Simulation summary

r2SCAN meta-GGA gives D019 Rh3Mo (space group P6_3/mmc) a volume of 14.0 Å³ per atom. Measurements on it find a volume of 14.02 Å³/atom (diffraction).